Q: What does DFT-PBE give for Sc8InGaAl2N12 [P-1] (-4.5% biaxial strain in the (001) plane) (remark: doubtful)?
A: The static k value is 40.7.

Task: estimate the PW91 result for Al2PtRh [No. 123].
Answer: V/N 14.2 Å^3/atom

Task: estimate the r²SCAN+D3(BJ) result for MoWSe2Te2 [No. 187].
Answer: V/N 22.8 Å^3/atom

Q: What does PET-OMAD-S (machine-learned potential) give for Hg2P3Cl [No. 15]?
A: The V/N is 21.5 Å^3/atom.

Task: estimate the Tersoff (force field) result for Ge2Si [C2/m] (+1% biaxial strain in the (001) plane, other dimensions held) (remark: without LO-TO splitting).
Answer: ω_max(Γ) 483 cm⁻¹

Task: estimate the DFT-PBE result for Sn2HfGeN4 [Cm] (+0.75% uniaxial strain along [100]).
Answer: longest center-to-vertex distance in the Hf coordination polyhedron 2.094 angstrom and avg. transverse strain εT -0.166 %

Q: What does RPBE+D3 give for GeSi3O8 [No. 71] (under biaxial strain of +2.25% in the (001) plane)?
A: The total energy per atom referenced to zero strain is 18.14 meV/atom and the average in-plane normal stress (+ tensile, − compressive) is 15.59 GPa.

Task: estimate the PBE+D3(BJ) result for Zn4SSe2Te [Amm2].
Answer: effective mass of electrons 0.12 m_e

Q: What does rev-vdW-DF2 give for Hg2ClI [No. 107] (remark: without LO-TO splitting)?
A: The ω_max(Γ) is 229 cm⁻¹.

Q: What does DFT-PBEsol give for Al3In3P2As4 [No. 8] (under biaxial strain of +1.6% in the (010) plane)?
A: The hole effective mass (harmonic mean over directions) is 0.133 m_e, the total energy per atom referenced to zero strain is 5.110 meV/atom and the average in-plane normal stress (+ tensile, − compressive) is 2.082 GPa.

Q: What does DFT (r2SCAN) give for MnZn [No. 221] (remark: doubtful)?
A: The V/N is 14.4 Å^3/atom.
Experimentally, it has a volume of 14.47 Å³/atom (diffraction).

Q: What does DFT-PBE give for cubic TiBaO3 (under biaxial strain of -1% in the (001) plane) (remark: without LO-TO splitting)?
A: The ω_max(Γ) is 463 cm⁻¹.
When unstrained TiBaO3 (P4mm) is measured, the highest zone-centre phonon is 515 cm⁻¹ (single crystal, Raman).

Q: What does DFT-PBE give for NbAl3O7 [No. 65]?
A: The computed minimum direct energy gap is 1.419 eV.

Q: What does DFT (r2SCAN) give for Hg3Cd3Mg2Se8 [No. 16]?
A: The effective mass of electrons is 0.09 m_e.

Task: estimate the DFT-PBEsol result for Al4GaP5 [No. 44] (external pressure of 0.5 GPa).
Answer: computed band gap Eg 1.44 eV

Q: What does hybrid DFT (HSE06) give for AlGa3As4 [No. 38]?
A: The computed minimum direct energy gap is 1.350 eV.
Experimentally, Ga0.75Al0.25As (alloy, F-43m) has a band gap of 1.81 eV (film, 300 K, direct, reflectivity).

Q: What does DFT-PBEsol give for Mg4SSe3 [No. 6]?
A: The mass per unit volume is 3.018 g cm⁻³, the average nearest-neighbor distance is 2.509 angstrom, the lattice constant a is 6.688 angstrom, the cell length b is 4.168 angstrom, the c-axis lattice parameter is 7.227 angstrom and the conventional unit-cell parameter β is 90.02 degrees.

Task: estimate the PBE+U result for VCuTl2O4 [No. 4].
Answer: V/N 19.8 Å^3/atom

Task: estimate the DFT (r2SCAN) result for Au3Y3Sb4 [No. 220].
Answer: effective mass of electrons 0.27 m_e

Task: estimate the DFT-PBE result for ZnCdSeTe [No. 160].
Answer: lattice constant a 4.359 angstrom, c-axis lattice parameter 21.68 angstrom, mass per unit volume 5.367 g cm⁻³ and average nearest-neighbor distance 2.638 angstrom

Q: What does DFT (LDA) give for Ga2SnO4 [No. 40] (applied [001]–[100] shear of +4.5%)?
A: The total energy per atom referenced to zero strain is 3.403 meV/atom and the τ is 1.681 GPa.

Q: What does hybrid DFT (HSE06) give for Na3SI [Pm-3m] (started as Pm-3m)?
A: The computed band gap Eg is 3.47 eV.

Task: estimate the SevenNet-0 (machine-learned potential) result for Fe2HfBaSi2 [No. 99] (under biaxial strain of -0.8% in the (100) plane).
Answer: V/N 19.9 Å^3/atom

Q: What does DFT-PBEsol give for wurtzite MgTe [P63mc]?
A: The V/N is 33.4 Å^3/atom.
In experiments on it, the volume is 33.00 Å³/atom (diffraction).